Simulation summary

A neutral Al antisite on the In site (Al_In) (7-fold site) in ordered InGa0.5Al0.5O3 (Cm, #8) (30-atom supercell, elemental reference states) was studied in LDA (remark: doubtful: it includes the strain energy of another functional's geometry), where its defect formation energy equals -3.41 eV.

orthorhombic SiP2 (Pbam) was studied in PBE+D3(BJ), where its hole mass (harmonic mean over directions) equals 0.380 m_e.

wurtzite aluminum antimonide (P63mc, #186) was studied in PET-OMat-S (machine-learned potential), where its volume equals 30.2 Å³ per atom. Measurements on AlSb (F-43m) find a volume of 28.86 Å³/atom (diffraction).

SnGeBi3SbTe8 (Cm, #8) was studied in PBE+D3(BJ), where its energy of formation equals -0.19 eV per atom.

Within r2SCAN, ordered Cs0.5K1.5PO3F (Pmn21, #31) is found to have an energy of formation of -2.62 eV per atom.

ordered Sc0.4In0.2Al0.4N (C2/m, #12) was studied in PBEsol, where its lattice constant a equals 5.328 Å, its lattice constant b equals 3.078 Å, its lattice constant c equals 12.71 Å, its density equals 5.292 g/cm³, its mean distance to the nearest neighbour equals 2.147 Å and its mean distance from Al to its 6 nearest neighbours equals 2.096 Å.

M'-type yttrium tantalate was studied in PBEsol, where its theoretical band gap equals 4.02 eV. Measurements on it find a band gap of 5.1 eV (powder, absorption edge and luminescence excitation).

A (001) slab of Ruddlesden-Popper barium orthostannate (thickness t = 19.9 Å) was studied in HSE06@PBE, where its ionization potential equals 5.03 eV.

Within PBEsol, a (110) film of actinium (≈10-Å-thick layer) is found to have a work function of 2.82 eV.

Within PBE, a (10-10) slab of Re2N (P63/mmc, #194) (thickness t = 9.9 Å) is found to have a work function of 5.24 eV.

La4Au2CuAgAl12 (I4mm, #107) was studied in PET-OMat-S (machine-learned potential), where its bulk modulus equals 81 GPa.

CdPSe3 (R-3, #148) was studied in PET-OMat-S+D3(BJ) (machine-learned potential), where its volume equals 24.3 Å³ per atom.